DFT results

tetragonal Co4Ge6Hf in I-42m, antimony dopant on a germanium site (SbGe) (site 1 of 2), 1-in-18 replacement; vdW-DF-cx; electronic density of states near the Fermi level (within about 0.4 eV) 0.545 states/eV per atom
tetragonal HfPd2Si2 in I4/mmm, (100) surface plane, 7.8 Å thick; PET-MAD-S 1.6 (machine-learned potential); specific surface energy 1.91 J m-2
tetragonal Pd4RhZn5 in P4/mmm; HSE06; electronic density of states near the Fermi level (within about 0.2 eV) 0.217 states/eV per atom
Pd4AgSn in C2/m; GGA-PBEsol; electronic density of states near the Fermi level (within about 0.2 eV) 0.419 states/eV per atom; arithmetic mean of the Voigt and Reuss shear moduli 45.99 GPa; VRH-averaged elastic modulus E 126.6 GPa; Poisson's ratio (Hill) 0.376; longitudinal acoustic velocity (polycrystalline average) 4.482 km s⁻¹; isotropic aggregate V_S 1.996 km s⁻¹
Sr3NiAl3Ge2 in P-62m, Sn substituting for Al, 16.7% Sn; GGA-PBEsol; electronic density of states near the Fermi level (within about 0.4 eV) 0.393 states/eV per atom
chalcopyrite Sb2SnZn; r²SCAN; cell length a 6.322 Å; cell parameter along the c axis 12.63 Å [measured: a = 6.284, c = 12.556 Å (295 K, powder XRD)]
rhombohedral HfNb3O8 in R-3m; HSE06; electronic density of states near the Fermi level (within about 0.4 eV) 0.382 states/eV per atom
rhombohedral InScSe2 in R3m, (11-20) surface plane, 9.6 Å thick; HISS+SOC (remark: doubtful: it includes the strain energy of another functional's geometry); specific surface energy 0.50 J m-2
Sr2CdAs2 in Cmc21; optB88-vdW; calculated largest E_g near the Fermi energy 0.494 eV; calculated occupied-unoccupied gap 0.494 eV
MnNiN2 in I-42d, (110) surface, 7.5 Å film; HSEsol; calculated electronic band gap 0.00 eV
tetragonal MgO4Zn3 in I4/mmm, (100) surface plane, 6.4 Å thick; HISS (remark: doubtful: it includes the strain energy of another functional's geometry); specific surface energy 0.86 J m-2
trigonal CoLaO6Po in P312, (11-20) surface plane, 5.2 Å thick; vdW-DF2; ionisation energy 6.08 eV
tetragonal B2CCeRh2 in I4/mmm, (100) surface plane, 3.8 Å thick; GGA-PBEsol; specific surface energy 2.15 J m-2
Sc2TiVO6 in R3, neutral Sc vacancy (site 2 of 2), 40-atom cell; HSE06 (remark: not the ground state; doubtful: the run may have ended in a false, metastable or unconverged electronic or spin state); calculated largest E_g near the Fermi energy 1.834 eV; calculated occupied-unoccupied gap 0.000 eV; maximum local spin moment 1.767 μ_B
trigonal Mo3N6TiZr2 in P312, neutral nitrogen vacancy defect (VN), 36-atom supercell; HSE06 (remark: doubtful: the cells may differ in a second way, such as a distortion that only some of them made, so their differences needn't come from the stated change); electronic density of states near the Fermi level (within about 0.4 eV) 0.223 states/eV per atom
La7Bi2SbN2 in I4/mmm; optB88-vdW; electronic density of states near the Fermi level (within about 0.4 eV) 0.816 states/eV per atom